Calculated properties

We ran r²SCANh on neodymium tantalate (No. 36) and found that its volume per atom is 13.3 Å³/atom. Experimentally, NdTaO4 (C2/c) has a volume of 13.06 Å³/atom (diffraction).